IrNiW2 (Pmm2), under uniaxial strain of +3% in the [100] direction, other dimensions fixed / HSE06 (remark: without LO-TO splitting) / highest-frequency Γ mode without LO–TO splitting: 219 cm⁻¹
cassiterite (O2Sn), +2.4% [100] uniaxial strain / r2SCAN (remark: without LO-TO splitting) / highest-frequency Γ mode without LO–TO splitting: 754 cm⁻¹; vs experiment: unstrained O2Sn (rutile, P42/mnm): highest zone-centre phonon = 782 cm⁻¹ (single crystal, B2g, Raman active)
Al2MgSe4 (P-42m) / PET-OMAD-S (machine-learned potential) (remark: without LO-TO splitting) / highest-frequency Γ mode without LO–TO splitting: 406 cm⁻¹
C2V2Zr (Immm) / SevenNet-l3i5 (machine-learned potential) (remark: without LO-TO splitting) / highest-frequency Γ mode without LO–TO splitting: 669 cm⁻¹
MoTa2V (Fm-3m) / BEEF-vdW (remark: without LO-TO splitting) / highest-frequency Γ mode without LO–TO splitting: 240 cm⁻¹
GeMgO6Sc2 (P-3m1), (0001) plane strained biaxially by -1.6% / rigid-ion Morse (force field) (remark: without LO-TO splitting) / highest-frequency Γ mode without LO–TO splitting: 935 cm⁻¹
CsRbS4SnTh (P2/m) / HSE06 (remark: without LO-TO splitting) / highest-frequency Γ mode without LO–TO splitting: 294 cm⁻¹
Ag2Cu2MgSr (P-3m1) / HSE12s (remark: without LO-TO splitting) / highest-frequency Γ mode without LO–TO splitting: 192 cm⁻¹
Ge4SeTe3 (Cmmm) / PBEsol (remark: without LO-TO splitting) / highest-frequency Γ mode without LO–TO splitting: 178 cm⁻¹
S2Si (Pna21) / rev-vdW-DF2 (remark: without LO-TO splitting) / highest-frequency Γ mode without LO–TO splitting: 549 cm⁻¹; vs experiment: S2Si (bulk chain structure of edge-sharing tetrahedra, Ibam): highest zone-centre phonon = 630 cm⁻¹ (Raman)
wurtzite CdTe (P63mc), (11-20) plane strained biaxially by +1% / PBEsol (remark: without LO-TO splitting) / highest-frequency Γ mode without LO–TO splitting: 141 cm⁻¹; vs experiment: unstrained CdTe (F-43m): highest zone-centre phonon = 141 cm⁻¹ (Raman scattering)
MnO3Si (R-3), lattice fixed to that of MnGeO3 / PBEsol (remark: without LO-TO splitting) / highest-frequency Γ mode without LO–TO splitting: 693 cm⁻¹
BaZnO2 (Cmcm), +3% biaxial strain in the (010) plane / PBEsol (remark: without LO-TO splitting) / highest-frequency Γ mode without LO–TO splitting: 607 cm⁻¹
BaSr3Zn2 (P4mm), -1% uniaxial strain along [001] / PBEsol (remark: without LO-TO splitting) / highest-frequency Γ mode without LO–TO splitting: 116 cm⁻¹
AlNaTe2 (C2) / PET-OMat-S (machine-learned potential) (remark: without LO-TO splitting) / highest-frequency Γ mode without LO–TO splitting: 349 cm⁻¹
HgSn2Te5Zn2 (Imm2) / PBEsol (remark: without LO-TO splitting) / highest-frequency Γ mode without LO–TO splitting: 132 cm⁻¹
Ba2BiNbO6 (C2/m) / r²SCAN+D3(BJ) (remark: without LO-TO splitting) / highest-frequency Γ mode without LO–TO splitting: 759 cm⁻¹
In4PSb3 (R3m), (0001) plane strained biaxially by -1.5% / PBEsol (remark: without LO-TO splitting) / highest-frequency Γ mode without LO–TO splitting: 296 cm⁻¹
TeZn (F-43m), (001) plane strained biaxially by -1.5% / r2SCAN (remark: without LO-TO splitting) / highest-frequency Γ mode without LO–TO splitting: 181 cm⁻¹; vs experiment: unstrained TeZn (zinc blende, F-43m): highest zone-centre phonon = 177 cm⁻¹ (single crystal, 300 K, off-resonance Raman)
KSSeY (R3m) / MACE-MPA-0 (machine-learned potential) (remark: without LO-TO splitting) / highest-frequency Γ mode without LO–TO splitting: 242 cm⁻¹
Tl2SCl4IBr (I4mm), on the lattice of Cs2SCl4IBr / PBEsol (remark: without LO-TO splitting) / highest-frequency Γ mode without LO–TO splitting: 319 cm⁻¹
Ni3Y2Zn (R-3m) / PET-OMat-S (machine-learned potential) (remark: without LO-TO splitting) / highest-frequency Γ mode without LO–TO splitting: 251 cm⁻¹
Nb2Ti6VZn3 (Cmmm), (001) plane strained biaxially by +1.2% / PBEsol (remark: without LO-TO splitting) / highest-frequency Γ mode without LO–TO splitting: 252 cm⁻¹
As2GaIn3Sb2 (P3m1) / r2SCAN (remark: without LO-TO splitting) / highest-frequency Γ mode without LO–TO splitting: 239 cm⁻¹
AsMg2P3Sn2 (C2) / PBEsol+D3(BJ) (remark: without LO-TO splitting) / highest-frequency Γ mode without LO–TO splitting: 370 cm⁻¹
chalcopyrite CdGeP2 (I-42d), -3% biaxial strain in the (110) plane / PBEsol (remark: without LO-TO splitting) / highest-frequency Γ mode without LO–TO splitting: 399 cm⁻¹
NiSi (P4/nmm) / HSE06 (remark: without LO-TO splitting) / highest-frequency Γ mode without LO–TO splitting: 421 cm⁻¹; vs experiment: NiSi (Pnma): highest zone-centre phonon = 398 cm⁻¹ (film, Raman scattering at room temperature)
NbMo3 (Fm-3m) / MACE-MPA-0 (machine-learned potential) (remark: without LO-TO splitting) / highest-frequency Γ mode without LO–TO splitting: 233 cm⁻¹
cubic diamond (C), applied [001]–[110] shear of +2.25% / r2SCAN (remark: without LO-TO splitting) / highest-frequency Γ mode without LO–TO splitting: 1354 cm⁻¹; vs experiment: unstrained C (diamond, Fd-3m): highest zone-centre phonon = 1332 cm⁻¹ (single crystal, Raman)
rhombohedral As2Te3, ε_biax = +1.6% in the (0001) plane, all other strains zero / PET-OMAD-S+D3(BJ) (machine-learned potential) (remark: without LO-TO splitting) / highest-frequency Γ mode without LO–TO splitting: 189 cm⁻¹; vs experiment: unstrained As2Te3 (R-3m): highest zone-centre phonon = 198.3 cm⁻¹ (powder, 295 K, Raman scattering)
CSc5 (R-3m) / r2SCAN (remark: without LO-TO splitting) / highest-frequency Γ mode without LO–TO splitting: 497 cm⁻¹
Cd2Se3Te3Zn4 (P3m1) / PET-OMAD-S (machine-learned potential) (remark: without LO-TO splitting) / highest-frequency Γ mode without LO–TO splitting: 224 cm⁻¹